First-principles data

compound; symmetry; system; theory; remark; result; experiment
tetragonal RhPt₂(001); I4₁/amd, tetragonal; 11.6 Å thick film; DFT (PBEsol); -; density of states within about 0.2 eV of the Fermi energy 1.930 states/eV per atom; -
trigonal Na₃InCl₆; P-31c, trigonal; neutral point defect V_Na (site 2 of 2), 40-atom supercell; DFT (PBEsol); -; "total magnetic moment per cell 1 Bohr magnetons; max. atomic spin moment m_s 0.073 Bohr magnetons"; -
Sr2CN2ClBr; Cm; I substituting for Cl, 1 in 6; WC; -; "calculated largest energy gap near the Fermi level 4.143 eV; calculated gap between the highest occupied and lowest unoccupied levels 4.143 eV"; -
rhombohedral magnesium hafnate; R-3, rhombohedral; neutral point defect Hfᵢ, 40-atom supercell; M11; -; "calculated largest energy gap near the Fermi level 5.443 eV; calculated gap between the highest occupied and lowest unoccupied levels 0.000 eV; total magnetic moment per cell 2 Bohr magnetons; max. atomic spin moment m_s 0.919 Bohr magnetons"; -
tetragonal Ta₄Mo(100); I4/m, tetragonal; 7.3 Å thick film; DFT (PBEsol); -; surface formation energy 3.15 J m⁻²; -
monoclinic Ag₅Au₃CuSn₂; Cm, monoclinic; -; PET-OMat-S (machine-learned potential); -; K_0 74 GPa; -
Ru3CoRh2Al6; Cmmm; neutral Ru vacancy (site 1 of 2), 36-atom cell; r2SCAN meta-GGA; -; "mean radial shift ⟨Δr⟩ of the defect's first neighbours (negative if inward) -0.015 Å; maximum change in position of a host atom 0.031 Å"; -
CrP; P-6m2; -; LAK; -; density of states within about 0.4 eV of the Fermi energy 0.490 states/eV per atom; -
trigonal K₂BaMnV₂O₈; P-3m1, trigonal; neutral point defect Ba_K, 28-atom simulation cell, with respect to the elemental phases; DFT (PBEsol); -; formation energy -1.08 eV; -
In4Bi3; R-3; -; DFT-LDA; -; density of states within about 0.4 eV of the Fermi energy 0.476 states/eV per atom; -
tetragonal Pb₆SSe₃Te₂; P4mm, tetragonal; neutral point defect Te_Se (site 1 of 3), 24-atom simulation cell, with respect to the elemental phases; DFT (PBEsol); -; formation energy 0.39 eV; -
monoclinic MgCd₃Hg₂Te₆; C2, monoclinic; point defect Al_Hg (site 2 of 2), on 1 of 6 sublattice sites; HSE06 hybrid DFT; -; "calculated largest energy gap near the Fermi level 1.181 eV; calculated gap between the highest occupied and lowest unoccupied levels 0.000 eV"; -
monoclinic aluminum orthoarsenate; P2₁, monoclinic; -; AM05; -; calculated E_g (direct) 4.302 eV; -
rhombohedral CdZnSe₂(11-20); R3m, rhombohedral; 10.3 Å thick film; r2SCAN meta-GGA; -; calculated band gap 1.87 eV; bulk CdZnSe2 (alloy, F-43m): band gap = 2.1 eV (experimental value quoted from Adachi's 2009 compilation)
orthorhombic ScWO₄(010); Cmmm, orthorhombic; 3.5 Å thick film; MS-PBEl; doubtful: it includes the strain energy of another functional's geometry; surface formation energy 0.87 J m⁻²; -
trigonal SrAgCu₂Sb₂; P-3m1, trigonal; point defect K_Sr, on 1 of 4 sublattice sites; DFT (PBEsol); -; density of states within about 0.4 eV of the Fermi energy 0.390 states/eV per atom; -
Ti2NbMoSe8; P1; Bi substituting for Se (site 1 of 4), 1 in 32; rVV10; -; ΔE_sub 1.72 eV; -
L10 CoNi(110); -; 10.3 Å thick film; PBEsol+DMFT; -; "largest paramagnetic-state d-shell local moment at long times 1.675 Bohr magnetons; largest instantaneous d-shell magnetic moment 1.891 Bohr magnetons"; -
orthorhombic ScMnGe; Pnma, orthorhombic; -; HSE06 hybrid DFT; not the ground state; calculated band gap 0.00 eV; -
trigonal Ga₂TeS; P-3m1, trigonal; sheet, 1-layer; r2SCAN+D3(BJ); -; effective mass of electrons 0.22 m_e; -
tetragonal Ti₂TaNb₃Mn₆; I4mm, tetragonal; -; MACE-MPA-0 (machine-learned potential); -; "polycrystalline shear wave velocity 3.102 km s⁻¹; Debye temperature derived from elastic moduli 429.3 K"; -
Cu2HgGeSe2Te2; Fmm2; (110) surface, 8.9 Å film; SevenNet-l3i5 (machine-learned potential); -; surface formation energy 0.35 J m⁻²; -
Y4AsSe3; I4/mmm; Zr substituting for Y (next to 2 As and 4 Se), 1 in 16; TM; -; density of states within about 0.4 eV of the Fermi energy 0.443 states/eV per atom; -
trigonal TiMoN₂(10-10); P-3m1, trigonal; 9.8 Å thick film; DFT-LDA; -; WF 4.54 eV; -